{"compound": "europium", "space_group": "Im-3m", "method": "HSE06", "incompressibility [GPa]": 12, "experiment": "Eu (bcc, Im-3m): bulk modulus 8.3 GPa (300 K)"}
{"compound": "praseodymium orthoaluminate", "space_group": "R-3c", "method": "r²SCAN+D3", "incompressibility [GPa]": 210}
{"compound": "CaZn2", "space_group": "Imma", "system": "at the r2SCAN geometry", "method": "RPA", "incompressibility [GPa]": 47}
{"compound": "PbAlO(BO3)", "space_group": "Pnma", "method": "r²SCAN, Reuss's bound at 300 K", "incompressibility [GPa]": 74}
{"compound": "pyrite-type NiS2", "space_group": "Pa-3", "method": "r²SCAN+rVV10", "incompressibility [GPa]": 98, "experiment": "bulk modulus 109 GPa (vaesite, isothermal, linear P-V fit to 4 GPa, static compression)"}
{"compound": "rhenium tetraboride", "space_group": "P6_3/mmc", "method": "r²SCAN+D4, Reuss's bound, as under hydrostatic pressure", "incompressibility [GPa]": 317}
{"compound": "calcite (calcium carbonate)", "method": "r²SCAN+rVV10", "incompressibility [GPa]": 87, "experiment": "bulk modulus 76.8 GPa (calcite, isotropic polycrystalline average)"}
{"compound": "europous fluoride", "space_group": "Fm-3m", "method": "PBE0", "incompressibility [GPa]": 70, "experiment": "bulk modulus 64.4 GPa (fluorite, single crystal, 300 K, adiabatic, from single-crystal constants, ultrasonic pulse)"}
{"compound": "dysprosium orthovanadate", "space_group": "I4_1/amd", "method": "rVV10", "incompressibility [GPa]": 136, "experiment": "bulk modulus 118 GPa (powder, high-pressure X-ray diffraction in boron nitride)"}
{"compound": "Re2P", "space_group": "Pnma", "method": "PBE0", "incompressibility [GPa]": 342, "experiment": "bulk modulus 304 GPa (powder)"}
{"compound": "2H-molybdenum(IV) selenide", "method": "PBE+D3, Reuss's bound, as under hydrostatic pressure", "incompressibility [GPa]": 47, "experiment": "bulk modulus 45.7 GPa (2H, high-pressure X-ray diffraction)"}
{"compound": "tetragonal CsPb2Br5", "space_group": "I4/mcm", "method": "vdW-DF-cx", "incompressibility [GPa]": 17, "experiment": "bulk modulus 11.5 GPa (tetragonal layered, high-pressure diffraction)"}
{"compound": "xenotime-type lutetium(III) phosphate", "method": "PBE0, Reuss's bound, as under hydrostatic pressure", "incompressibility [GPa]": 149, "experiment": "bulk modulus 169.3 GPa (Hill average of elastic constants measured by Brillouin scattering)"}
{"compound": "alpha-yttrium", "method": "rVV10", "incompressibility [GPa]": 43, "experiment": "bulk modulus 41.2 GPa (hexagonal)"}
{"compound": "FeAl", "space_group": "Pm-3m", "method": "optB86b-vdW", "incompressibility [GPa]": 184, "experiment": "bulk modulus 150 GPa (B2)"}
{"compound": "γ-TiAl", "space_group": "P4/mmm", "method": "vdW-DF-cx", "incompressibility [GPa]": 119, "experiment": "TiAl (γ, P4/mmm): bulk modulus 110 GPa (298 K)"}
{"compound": "monoclinic zinc tungsten oxide", "method": "vdW-DF2", "incompressibility [GPa]": 122, "experiment": "bulk modulus 153 GPa (ultrasonic velocities)"}
{"compound": "Na3Li(SO4)2·6H2O", "space_group": "R3c", "method": "PBE", "incompressibility [GPa]": 29}
{"compound": "goslarite (ZnSO4·7H2O)", "method": "MS2", "incompressibility [GPa]": 27}
{"compound": "c-boron nitride", "method": "vdW-DF3-opt2", "incompressibility [GPa]": 378, "experiment": "bulk modulus 395 GPa (zinc blende, single crystal, 295 K, x-ray diffraction in diamond anvil cell)"}
{"compound": "CuSe3Br", "space_group": "Pmna", "method": "r²SCAN+D4, Reuss's bound, as under hydrostatic pressure", "incompressibility [GPa]": 17}
{"compound": "Nb4AlC3", "space_group": "P6_3/mmc", "method": "RPBE", "incompressibility [GPa]": 208}
{"compound": "NaCl-type ytterbium(II) selenide", "method": "PBE", "incompressibility [GPa]": 50, "experiment": "bulk modulus 61 GPa (powder, high-pressure X-ray diffraction)"}
{"compound": "cubic mercury(II) telluride", "space_group": "F-43m", "method": "PBE0", "incompressibility [GPa]": 41, "experiment": "bulk modulus 43 GPa (zincblende)"}